DFT results

rhombohedral Zn$_2$Rh$_7$Sr$_3$ [R$\bar{3}$m, no. 166] by r2SCAN => calculated energy gap 0.00 eV
monoclinic BaBSe$_3$ [P2$_1$/c, no. 14] by HSE06 => calculated energy gap 2.11 eV
triclinic Cr$_3$WP$_6$O$_{24}$ [P1, no. 1] by HSE06 => calculated energy gap 2.06 eV
SrCuN [Pnma] by r2SCAN => calculated energy gap 0.36 eV
hexagonal Al$_5$O$_8$ [P6$_3$mc, no. 186] by HSE06 => calculated energy gap 0.00 eV
TaNb2Co9 [R-3m] by r2SCAN => calculated energy gap 0.00 eV
Rb2KMn3Br9 [R-3m, No. 166] by HSE06 => calculated energy gap 4.55 eV
monoclinic CuTlF$_5$ [C2/c, no. 15] by r2SCAN+U => calculated energy gap 2.32 eV
triclinic TiHgCl$_3$ [P$\bar{1}$, no. 2] by HSE06 => calculated energy gap 0.53 eV
CaCuGe2O6 [C2/c] by r2SCAN+U => calculated energy gap 1.98 eV
monoclinic UAu$_2$Cs$_2$Te$_4$ [C2/m, no. 12] by HSE06 => calculated energy gap 1.36 eV
Al$_5$Ho$_3$O$_{12}$ garnet by r2SCAN (remark: 4f levels left out) => calculated energy gap 5.22 eV
monoclinic NiNbSe$_2$ [P2$_1$/c, no. 14] by HSE06 => calculated energy gap 0.00 eV
orthorhombic Pt$_2$Ca$_3$Ge$_2$ [Pbcm, no. 57] by r2SCAN => calculated energy gap 0.00 eV
trigonal Cu$_2$RhY$_3$ [P$\bar{3}$m1, no. 164] by r2SCAN => calculated energy gap 0.00 eV
rhombohedral Ga$_2$TlKBr$_8$ [R$\bar{3}$, no. 148] by r2SCAN+rVV10 => calculated energy gap 4.16 eV
monoclinic Ta$_3$Te$_4$S$_2$ [C2/m, no. 12] by r2SCAN+rVV10 => calculated energy gap 0.00 eV
tetragonal FeCoBi$_2$O$_6$ [P4mm, no. 99] by HSE06 => calculated energy gap 2.64 eV
Mg3CuZn2 [Cmmm] by r2SCAN => calculated energy gap 0.00 eV
monoclinic V$_2$LiNaO$_6$ [C2/c, no. 15] by HSE06 => calculated energy gap 4.72 eV
monoclinic InNiBi$_2$O$_6$ [Pc, no. 7] by HSE06 => calculated energy gap 1.04 eV
LiGd(CO3)2 [C2/c] by r2SCAN => calculated energy gap 4.10 eV
cubic Pt$_2$La$_2$O$_7$ [Fd$\bar{3}$m, no. 227] by GW (G0W0@r2SCAN) => calculated energy gap 2.38 eV
rhombohedral Sn$_3$As$_2$Te$_6$ [R$\bar{3}$m, no. 166] by HSE06 => calculated energy gap 0.15 eV
tetragonal CdLiPSe$_4$ [I$\bar{4}$, no. 82] by HSE06 => calculated energy gap 2.76 eV
orthorhombic PtBa$_2$O$_3$ [Immm, no. 71] by HSE06 => calculated energy gap 1.68 eV
monoclinic Zr$_2$ZnNaF$_{11}$ [C2/m, no. 12] by HSE06 => calculated energy gap 8.22 eV
rhombohedral NiCuSeS [R3m, no. 160] by HSE06 => calculated energy gap 0.00 eV
orthorhombic NiLa$_4$Te$_3$ [Cmmm, no. 65] by HSE06 => calculated energy gap 0.00 eV
orthorhombic CrAg$_5$Cl$_8$ [Cmmm, no. 65] by HSE06 => calculated energy gap 2.57 eV
NiGa2O4 [Cm] by HSE06 => calculated energy gap 3.06 eV [observed: NiGa2O4 (alloy, Fd-3m): band gap 3.8 eV (film, spectroscopic ellipsometry)]
orthorhombic copper germanate by r2SCAN+rVV10 => calculated energy gap 1.65 eV [observed: optical gap 3.5 eV (roughly, at an unstated temperature, from the absorption edge)]